Task: estimate the HSE06 result for monoclinic CaFeO2Cl (1 0 0) [#12] (4.7 Å slab) (remark: not the ground state; doubtful).
Answer: calculated band gap 1.3 eV

Q: What does HSE06 give for a slab cut parallel to the (001) plane of CrAl12 (ca. 8 Å thick)?
A: The calculated band gap is 0.0 eV.

Q: What does PBEsol give for wurtzite gallium phosphide (11-20) [#186] (7.7 Å slab)?
A: The calculated band gap is 1.7 eV.
When GaP (P63mc) is measured, the band gap is 2.19 eV (nanostructure, film, 10 K, photoluminescence excitation).

Task: estimate the HSE06+D3 result for a 2D sheet of monoclinic ZrPtSe4 [#12] (1 layer thick).
Answer: calculated band gap 1.3 eV